First-principles data

Ga2CS in I-42d, -1.2% biaxial strain in the (100) plane; PBEsol; calculated smallest direct gap: 1.511 eV
MgCd₅SSe₅ in #146; r2SCAN; calculated smallest direct gap: 1.520 eV
BiTaO4 in I41/amd; HSE06; calculated smallest direct gap: 4.556 eV; vs observed: BiTaO4 (P-1): band gap 3.06 eV (powder, UV-vis diffuse reflectance)
BeZnGe2P2As2 in P1; HSE06; calculated smallest direct gap: 1.829 eV
RuCa₄N₄ in #2; HSE06; calculated smallest direct gap: 1.192 eV
AlHg₂AgTe₄ in #121; r²SCAN0; calculated smallest direct gap: 1.792 eV
Ga₅P₃As₂ in #160; r²SCANh; calculated smallest direct gap: 2.123 eV; vs observed: GaP0.6As0.4 (alloy, F-43m): smallest direct gap 2.16 eV (polycrystal, 1e+17 carriers per cm³, 300 K, electroreflectance)
silicon dioxide in #20, P = 4 GPa; SCAN; calculated smallest direct gap: 6.493 eV; vs observed: SiO2 (P42/mnm) at ambient pressure: optical gap 8.75 eV (single crystal, 290 K, optical absorption threshold)
Ag₂SrBaP₂ in #164; M05-2X; calculated smallest direct gap: 3.158 eV
InAlK₂O₄ in #10; TASK; calculated smallest direct gap: 5.073 eV
La4N2S2Se in C2/m; HSE06; calculated smallest direct gap: 2.259 eV
CuAu-I ordered InGaAs2 in P-4m2, +1% uniaxial strain along [001]; HSE06; calculated smallest direct gap: 0.620 eV; energy relative to the unstrained cell: 0.527 meV/atom; uniaxial stress, positive in tension: 0.708 GPa; vs observed: unstrained Ga0.5In0.5As (alloy, F-43m): band gap 0.81 eV
ScZn2SbO6 in R3, +3.6% uniaxial strain along [0001]; MVS; calculated smallest direct gap: 3.532 eV
hexagonal GeSb4Te7 in P-3m1, +0.8% uniaxial strain along [1-100]; LDA; calculated smallest direct gap: 0.194 eV
Mg₅SrP₄ in #164; HSE06; calculated smallest direct gap: 2.652 eV; hole mass (harmonic mean over directions): 0.332 m_e
CaBa₂SeO₆ in #225, same cell size and shape as Ba₂SrSeO₆; HSE06; calculated smallest direct gap: 3.983 eV
Al₃In₃Sb₂As₄ in #156; HSE06; calculated smallest direct gap: 0.823 eV; hole mass (harmonic mean over directions): 0.186 m_e; shear modulus (Hill average): 32.71 GPa; Young's modulus (Hill average): 82.96 GPa; elastic constant C11: 108.8 GPa; elastic constant C12: 37.71 GPa
Si3GeO8 in Pmmm; GW (G₀W₀@r²SCAN); calculated smallest direct gap: 7.196 eV
Cd₃Mg₃Se₂Te₄ in #156, (0001) in-plane biaxial strain of +0.5%; r2SCAN; calculated smallest direct gap: 1.499 eV
KRbS₅ in #8; HSE06; calculated smallest direct gap: 2.600 eV
Ba₅SSe₄ in #71; LDA; calculated smallest direct gap: 2.094 eV
SnHgCu₂Te₄ in #121; B3LYP; calculated smallest direct gap: 0.618 eV
SnCdTeO₆ in #149; SCAN+rVV10; calculated smallest direct gap: 2.400 eV
HgMgS₂ in #115; GW (G₀W₀@r²SCAN); calculated smallest direct gap: 2.312 eV